Simulation summary

La4AgAl in P4/mmm, neutral Al-on-La antisite (next to 4 Ag, 1 Al and 9 La), 24-atom cell, from the pure elements by HSE06 (remark: doubtful: it includes the strain energy of another functional's geometry) → formation energy E_f -0.3 eV
HfSTe in P3m1, sheet, 3 layers by HSE06+D3(BJ) → calculated band gap 0.4 eV
O₈SiSn₆ in I-4m2, Ru incorporated on the Sn sublattice, 1 out of 12 by TASK → calculated largest eigenvalue gap in the neighborhood of the Fermi level 1.074 eV, calculated gap between the highest occupied and lowest unoccupied levels 1.074 eV
CaNiPt3O8 in R-3m, neutral Ni-on-Pt antisite, 26-atom cell, from the pure elements by r2SCAN → formation energy E_f -0.7 eV
Ba₈IrO₂ in P-1, neutral C interstitial defect, 33-atom supercell, elemental reference states by optB88-vdW (remark: doubtful: it includes the strain energy of another functional's geometry) → formation energy E_f 1.5 eV
Ba₃Fe₂O₉Sr in P-3m1 by r²SCAN+rVV10 (remark: not the ground state) → maximum local spin moment 2.425 μ_B
K₂PdS₂ in Immm, Cu incorporated on the Pd sublattice, 1 out of 7 by r2SCAN → unit-cell parameter a 3.604 Å, lattice constant b 7.153 Å, cell length c 9.356 Å, avg. dopant–NN distance (4 neighbors) 2.344 Å, relative change in volume per atom -0.229 %
Ti₂C (dititanium carbide) in P-62m by WC (remark: doubtful: it includes the strain energy of another functional's geometry) → formation enthalpy -0.4 eV/atom
Fe₂NiSe₄, (001) slab, ca. 10 Å thick, outermost selenium exchanged for tellurium by PBEsol → magnetic moment 0.5 Bohr magnetons per atom
(100)-oriented orthorhombic perovskite zinc metagermanate surface, thickness t = 7.6 Å by r2SCAN → calculated band gap 2.1 eV
As₂La₆S in C2/m by r2SCAN → formation enthalpy -1.3 eV/atom
(100)-oriented Ge₂Nb₂Ni surface in C2/m, thickness t = 12.8 Å by PBEsol → surface energy 2.0 J/m^2
wurtzite-derived Mg₂N₃P, Co incorporated on the P sublattice, 1 out of 6 by HSE06 (remark: doubtful) → calculated largest eigenvalue gap in the neighborhood of the Fermi level 2.289 eV; vs experiment: undoped Mg2N3P (Cmc21): band gap 5.0 eV (powder, diffuse reflectance)
(110)-oriented Ag₂Cr₂S₆Sn surface in C2/m, thickness t = 10.3 Å by PBEsol → surface energy 0.7 J/m^2
Hf₃S₈Te₂Zr₂ in P-3m1, P incorporated on the S sublattice (site 1 of 4), 1 out of 32 by r2SCAN (remark: doubtful: it includes the strain energy of another functional's geometry) → substitution energy E_sub 1.9 eV
LiNbO3-type magnesium titanium trioxide, In incorporated on the Ti sublattice, 1 out of 8 by r2SCAN → cell spin magnetic moment 1 μ_B, maximum local spin moment 0.136 μ_B
BaBi₃ in Pm-3m, Sb incorporated on the Bi sublattice, 1 out of 24 by HSE06 (remark: doubtful) → electronic DOS in a window of about ±0.4 eV centered on the Fermi energy 0.488 states/eV per atom
Fe2Si3 in P-3m1, Ru substituting for Fe, 1 in 18 by PBEsol → electronic DOS in a window of about ±0.4 eV centered on the Fermi energy 0.609 states/eV per atom
B3 beryllium monosulfide, Te incorporated on the Be sublattice, 1 out of 27 by HISS → calculated largest eigenvalue gap in the neighborhood of the Fermi level 1.913 eV, calculated gap between the highest occupied and lowest unoccupied levels 1.913 eV; vs experiment: undoped BeS (F-43m): band gap 5.5 eV
(001)-oriented GdP₅ surface in P2₁/m, thickness t = 15.5 Å by TASK (remark: doubtful: the cells may differ in a second way, such as a distortion that only some of them made, so their differences needn't come from the stated change) → magnetic moment 1.2 Bohr magnetons per atom
(100)-oriented Br₅Fr₄Rb surface in Immm, thickness t = 7.7 Å by HSEsol (remark: doubtful: it includes the strain energy of another functional's geometry) → surface energy 0.2 J/m^2
Al₅As₅InSb in Pm, neutral As antisite on the Al site (site 5 of 5), 24-atom supercell, elemental reference states by r²SCAN+SOC (remark: doubtful: it includes the strain energy of another functional's geometry) → formation energy E_f 2.5 eV
CoGa2 in I4/mmm, (100) surface, 5.9 Å film by r2SCAN → work function φ 4.6 eV
Zn3Al2Se6 in R3, In substituting for Zn, 8.33% In by LDA (remark: doubtful) → cell spin magnetic moment 0.499 μ_B, maximum local spin moment 0.113 μ_B